{"formula": "In3Hg2K3O8", "sg": "P-1, No. 2", "xc": "r2SCAN", "compression modulus [GPa]": 60}
{"formula": "Fe2MgSiO6", "sg": "P-1, No. 2", "xc": "PBE", "volumetric mass density [g/cm^3]": 3.98, "signed distance to the hull of all other phases (positive above) [meV atom⁻¹]": 51, "cohesive energy (E_coh) [eV/atom]": 5.45}
{"formula": "SnCu2Br3Cl3", "sg": "R3, No. 146", "xc": "HSE06", "volume per atom [A^3/atom]": 29}
{"formula": "patronite vanadium tetrasulphide", "xc": "r²SCAN+rVV10", "volume per atom [A^3/atom]": 21, "experimental value": "volume 20.99 Å³/atom (diffraction)"}
{"formula": "yavapaiite-type BaMoP2O8", "xc": "r²SCAN+rVV10", "volume per atom [A^3/atom]": 14, "experimental value": "volume 14.06 Å³/atom (diffraction)"}
{"formula": "Ti2AlGe2", "sg": "Pmmn", "xc": "r2SCAN", "volume per atom [A^3/atom]": 16}
{"formula": "Cu2VPN4", "sg": "I-4", "xc": "r²SCAN+rVV10", "volume per atom [A^3/atom]": 10}
{"formula": "sodium tetrafluoroferrate(III)", "sg": "I41/a, No. 88", "xc": "r²SCAN+U", "ΔE_f [eV/atom]": -2.7}
{"formula": "RbAgCuCl3", "sg": "P21", "xc": "HSE06", "ΔE_f [eV/atom]": -1.1}
{"formula": "LiNiTaO4", "sg": "Imma", "xc": "r²SCAN+U", "volumetric mass density [g/cm^3]": 6.63, "signed distance to the hull of all other phases (positive above) [meV atom⁻¹]": 91}
{"formula": "CaAs", "sg": "P-62m", "case": "start: HSE06", "xc": "G0W0@HSE06", "smallest direct quasiparticle gap from G0W0 on top of HSE06 [eV]": 1.94, "minimum direct gap minus fundamental gap (G0W0 on HSE06) [eV]": 1.14}
{"formula": "CuAgO2", "sg": "R-3m, No. 166", "xc": "r2SCAN", "volumetric mass density [g/cm^3]": 7.22, "cohesive energy (E_coh) [eV/atom]": 3.62}